r2SCAN run on Bi2O2Se (I4/mmm) finished: electronic dielectric constant = 10.96, frequency of the lowest-lying optic mode at the zone centre = 17 1/cm, maximum zone-center phonon frequency with LO-TO splitting = 513 1/cm, mean polar phonon frequency = 18 1/cm [measured: electronic permittivity 13.3 (single crystal, in the basal plane, infrared reflectivity fit)]
PBEsol run on CsCl-type ScCu finished: net spin moment = 0.0 Bohr magnetons per atom
r2SCAN run on Ba2CaF6 (P-62m) finished: static relative permittivity = 11
HSE06 run on CsBeCl3 (Amm2) finished: calculated lowest direct bandgap = 6.56 eV
r2SCAN run on Ti3Fe4Si (P4/mmm) finished: V/N = 12 Å3/atom
r2SCAN+rVV10, at 0 K, by one route run on ferroelectric KH2PO4 finished: spontaneous polarisation = 6.3 μC/cm2 [measured: spontaneous polarisation 4.8 μC/cm² (maximum value, below Curie temperature)]
anisotropic Eliashberg theory in PBEsol run on CaYH4 (P4/mmm) finished: superconducting transition temperature from anisotropic Eliashberg theory = 0.0 K
PBEsol, from the Fermi surface run on NbGeSb (P4/nmm) finished: average plasma frequency = 2.21 eV
PBE0 run on LiF (Fm-3m) finished: heat of formation = -3.1 eV/atom [measured: formation enthalpy -612.1 kJ/mol, or -3.172 eV/atom (cubic, 298 K)]
r2SCAN+rVV10 run on Cs2SnGeBr6 (P21/m) finished: net spin moment = 0.0 Bohr magnetons per atom
r2SCAN run on LiTeO3 (R3) finished: calculated VBM–CBM gap = 1.9 eV
PBEsol with the coupling to phonons run on ScMg6 (R-3m) finished: Sommerfeld coefficient = 13.88 mJ/(mol K²)
r2SCAN+rVV10 run on Ba4N2BrF (R-3m) finished: net spin moment = 0.0 Bohr magnetons per atom
r2SCAN+rVV10 run on Rb2CuTaS4 (Fddd) finished: V/N = 27 Å3/atom [measured: volume 28.19 Å³/atom (diffraction)]
HSE06 run on demicheleite-(I) (BiSI) finished: calculated lowest direct bandgap = 2.53 eV [measured: smallest direct gap 1.63 eV (room-temperature photoluminescence peak)]
HSE06 run on SrCO3 (R3m) finished: calculated lowest direct bandgap = 6.58 eV
r2SCAN, of the electrons alone, at long wavelengths run on Ca(ClO2)2 (C2/m) finished: birefringence δ = 0.294, refraction index = 1.657
HSE06 run on PbBr2O4 (Fddd) finished: calculated lowest direct bandgap = 2.75 eV
r2SCAN+rVV10, averaged at 300 K run on spinel Lu2MgSe4 finished: avg. mh* = 0.89 m_0
r2SCAN+rVV10 run on LiInSiO4 (Pnma) finished: V/N = 11 Å3/atom [measured: volume 11.02 Å³/atom (293 K, diffraction)]
r2SCAN run on TiSnF6 (Fm-3m) finished: heat of formation = -3.2 eV/atom
r2SCAN+rVV10 run on TiSiSe4 (C2/m) finished: V/N = 24 Å3/atom
r2SCAN+rVV10 run on K3Ag2Cl5 (Imm2) finished: heat of formation = -1.6 eV/atom
PBEsol, for one domain at 0 K run on Li2CaGeO4 (I-42m) finished: magnitude of d33 along [001] = 0.0 pC/N
r2SCAN+rVV10 run on Ag2MgGeTe4 (I-4) finished: V/N = 31 Å3/atom
r2SCAN+rVV10 run on Mg2IrH3 (Cmc21) finished: net spin moment = 0.0 Bohr magnetons per atom
at 0 K, r2SCAN run on Li2GeMoO6 (R3) finished: largest clamped electro-optic coefficient = 5.61 pm/V, n³r^S in the optimum orientation = 58.4 pm/V, largest clamped electro-optic figure of merit n³r/ε with ε along the field = 3.78 pm/V
HSE06 run on WP2H (R-3m) finished: calculated lowest direct bandgap = 0.95 eV, calculated electronic band gap Eg with SOC included = 0.65 eV
PBEsol run on RhGaGe (F-43m) finished: V/N = 17 Å3/atom
r2SCAN+rVV10 run on BiPO4 (P21/m) finished: V/N = 13 Å3/atom [measured: volume 13.44 Å³/atom (diffraction)]
r2SCAN run on CrIr (P4/mmm) finished: attenuation length at a wavelength of 30.4 nm from time-dependent DFT = 18.8 nm, attenuation length at a wavelength of 58.4 nm from time-dependent DFT = 4.2 nm, reflectance at a wavelength of 30.4 nm from time-dependent density functional theory = 0.94 %, reflectance at a wavelength of 58.4 nm from time-dependent density functional theory = 33.3 %
r2SCAN+U run on NaMoF6 (C2/m) finished: V/N = 17 Å3/atom [measured: NaMoF6 (Fm-3m): volume 17.19 Å³/atom (diffraction)]